First-principles data

According to PBE+D3, a sheet of SrPbPBr (on the lattice of SrPbPI) has a calculated minimum vertical band gap of 1.200 eV. At the HSE06 level, ordered HfS0.5Se1.5 in P3m1 (+2% biaxial strain in the (0001) plane) shows a calculated minimum vertical band gap of 2.036 eV. In experiments on unstrained HfS0.5Se1.5 (alloy, P-3m1), the band gap is 1.35 eV (300 K, optical absorption edge). At the HSE06 level, TiO2-II in Pbcn (-3% uniaxial strain along [010], other dimensions held) shows a calculated minimum vertical band gap of 4.196 eV. In experiments on unstrained TiO2 (anatase, I41/amd), the smallest direct gap is 3.5 eV. According to HSE06@PBE, ordered Al0.75Ga0.25Sb0.5As0.5 in Cmm2 has a calculated minimum vertical band gap of 1.097 eV. According to HSE06, Pb3Ti2SnO9 in P4mm (-2.4% biaxial strain in the (001) plane) has a calculated minimum vertical band gap of 3.648 eV. At the HSE06 level, Ga6P5As in P3m1 shows a calculated minimum vertical band gap of 1.726 eV. At the HSE06 level, ordered In0.25Ga0.75Se in P3m1 shows a calculated minimum vertical band gap of 1.351 eV. At the HSE06@PBE level, Cd6SSe5 in P3m1 shows a calculated minimum vertical band gap of 1.470 eV.